L12 Pt₃In in Pm3̄m, no. 221
functional: DFT-r2SCAN
lowest optical phonon at the zone centre (negative if imaginary): 98.94 cm⁻¹

hexagonal Y₃IrNi₂Al₃ in P6̄2m, no. 189
functional: DFT-r2SCAN
density: 6.525 g/cm³
mean distance to the nearest neighbour: 2.715 Å
lattice constant a: 6.946 Å
lattice constant c: 4.003 Å
mean distance from the Ni site to its 9 nearest neighbours: 2.829 Å

orthorhombic Sb₂Se₃, (100)-plane biaxial strain: -3%, cell clamped out of plane
functional: PET-OMat-S+D3(BJ) (machine-learned potential)
remark: without LO-TO splitting
highest zone-center phonon: 213 cm⁻¹
expt.: Sb2Se3 (Pnma): highest zone-centre phonon = 213 cm⁻¹ (at 300 K, by Raman spectroscopy, on a single crystal)

trigonal Mg₂Al₂Se₃Te₂ in P3̄m1, no. 164
functional: SCAN
hole mass (harmonic mean over directions): 0.699 m_e

tetragonal Ni₂Si in P4/nmm, no. 129
functional: DFT (LDA)
computed band gap: 0.00 eV
expt.: Ni2Si (Pnma): band gap = 0 eV (metallic, no gap)

trigonal Co₂CdGe₂ in P3̄m1, no. 164
functional: DFT-HSE06
volume: 14.7 Å³ per atom

cubic AgCuSb in F4̄3m, no. 216
functional: DFT-PBEsol
density of states within about 0.2 eV of the Fermi level: 0.350 states/eV per atom
mean Fermi velocity: 9.509 10⁵ m/s

trigonal Sn₃S₂Se₄ in P3̄m1, no. 164
functional: HSE06+D3(BJ)
computed band gap: 1.29 eV